Simulation summary

crystal; space group; case; functional; remark; highest zone-center phonon [cm-1]; observed
orthorhombic SiS2; Ibam; +3% uniaxial strain along [100], other dimensions held; PET-MAD-S 1.6+D3(BJ) (machine-learned potential); without LO-TO splitting; 627; unstrained SiS2 (bulk chain structure of edge-sharing tetrahedra, Ibam): highest zone-centre phonon = 630 cm⁻¹ (Raman)
TiGeO₄; I4̄m2; -3.6% biaxial strain parallel to (110); SG4; without LO-TO splitting; 765; -
CsCl-type CoGa; -; -; PET-OMat-S (machine-learned potential); without LO-TO splitting; 227; -
Hf₂Si; I4/mcm; +2.4% equibiaxial strain in (001), other strain components zero; BEEF-vdW; without LO-TO splitting; 324; -
Zr₂InS; R3m; -; DFT-PBEsol; without LO-TO splitting; 388; -
ZrTi4MoN6; P3m1; -; DFT-PBEsol; without LO-TO splitting; 597; -
Zr₃N₂; R3̄m; uniaxial strain ∥ [11̄00]: +2.4%; DFT-r2SCAN; without LO-TO splitting; 473; -
MgScNO; P4/mmm; -; DFT-r2SCAN; without LO-TO splitting; 558; -
Ta₄WCr; P4/mmm; -; SevenNet-l3i5 (machine-learned potential); without LO-TO splitting; 241; -
In4GaN5; Imm2; -; PET-OMat-S (machine-learned potential); without LO-TO splitting; 589; -
NaBSiS4; I-4; -; SevenNet-l3i5 (machine-learned potential); without LO-TO splitting; 607; -
InGa₃P₃As; R3m; -; CHGNet 0.3.0+D3(BJ) (machine-learned potential); without LO-TO splitting; 244; -